DFT results

crystal	symmetry	case	observed	functional	remark	EA [eV]
H2FeO2	-	manganese incorporated on the iron sublattice in a sheet, 1 out of 7	-	DFT-r2SCAN	doubtful: two programs disagree under PBEsol	1.15
monoclinic In2GaAl3P3As3 (010)	Cm, monoclinic	6.1 Å slab	-	DFT-HSE06	-	4.48
trigonal MgHgZnTe3 (11-20)	P3m1, trigonal	4.5 Å slab	-	DFT-PBE	-	3.11
orthorhombic ordered Sn0.5Ge0.5O2 (100)	Cmmm, orthorhombic	12.9 Å slab	-	DFT-HSE06	-	6.87
zinc-blende Si0.5Ge0.5 (110)	F-43m, cubic	slab thickness 13.9 Å, H-passivated	-	DFT-r2SCAN	-	3.42
SnSi3	P3m1	(11-20) surface, 6.0 Å film, hydrogen-capped	-	DFT-PBEsol	-	3.11
monoclinic Pb6SeS5 (010)	C2/m, monoclinic	12.8 Å slab	-	optB88-vdW	-	3.56
vacancy-ordered double perovskite cesium tellurium iodide (111)	-	6.7 Å slab	-	DFT-r2SCAN	-	4.05
orthorhombic ordered Ga0.5Al0.5N (010)	Pmc21, orthorhombic	5.4 Å slab	-	DFT-PBE	-	3.47
trigonal Al5GaN6 (10-10)	P31m, trigonal	14.1 Å slab	-	DFT-PBEsol	-	2.95
HfSnO4	P21/c	(010) surface, 9.6 Å film	-	DFT-PBEsol	-	5.43
monoclinic BiSbSe3 (010)	Cc, monoclinic	14.9 Å slab	-	DFT-PBE	-	3.88
InBP2	R3m	(11-20) surface, 9.1 Å film	-	DFT (LDA)	-	4.74
chromium triiodide	-	2D form	-	DFT-r2SCAN	-	4.38
alpha-quartz germanium dioxide (0001)	P3221, trigonal	7.6 Å slab	-	PBE+D3(BJ)	-	5.74
rhombohedral MnBi2Te4	R-3m, rhombohedral	2D form, layer count 2	-	vdW-DF-C09	-	4.11
trigonal lanthanum yttrium oxide (11-20)	P3m1, trigonal	5.7 Å slab	-	DFT-PBEsol	-	1.36
InGaAsSb	P3m1	(11-20) surface, 10.7 Å film	-	optB88-vdW	-	4.30
monoclinic lithium carbonate (001)	-	5.8 Å slab	-	DFT-PBE	-	1.02
trigonal HfSSe	P3m1, trigonal	2D form, layer count 3	-	DFT-r2SCAN	doubtful	5.05
monoclinic ordered GaP0.25As0.25Sb0.5 (010)	Cm, monoclinic	8.3 Å slab	-	HSE06@PBE	-	3.75
matlockite (PbFCl)	P4/nmm, tetragonal	(100) face, 4.1 Å slab	-	DFT-PBEsol	-	3.29
4H-zinc sulfide (10-10)	-	16.7 Å slab	ZnS (cubic, F-43m): electron affinity = 3.9 eV (298 K)	DFT-PBE	-	4.01
rhombohedral ordered In0.5Al0.5Sb (11-20)	R3m, rhombohedral	4.5 Å slab	-	DFT-HSE06	-	3.49
trigonal SnSi2Ge3 (11-20)	P3m1, trigonal	slab thickness 8.1 Å, H-passivated	-	DFT-r2SCAN	-	3.26
orthorhombic KNa2AuO2 (001)	Pnnm, orthorhombic	4.0 Å slab	-	HSE06@PBE	-	0.73
ScInO3	R3c	(11-20) surface, 5.4 Å film	-	HSE03	-	4.14
zinc-blende AlP	F-43m	(110) surface, 3.9 Å film	-	DFT-r2SCAN	-	3.63
monoclinic Al2B3P5 (010)	Cm, monoclinic	6.8 Å slab	-	WC	-	4.77
trigonal Ga2NP (11-20)	P3m1, trigonal	5.3 Å slab	-	DFT-PBE	-	4.44
orthorhombic ordered Mg0.6Cd0.4O (010)	Immm, orthorhombic	8.9 Å slab	-	DFT-PBEsol	-	3.47
hexagonal tungsten disulfide	P63/mmc, hexagonal	2D form, layer count 2	WS2 (R3m): electron affinity = 3.62 eV (film, 1 layer, inverse photoemission with UPS)	DFT-HSE06	-	3.73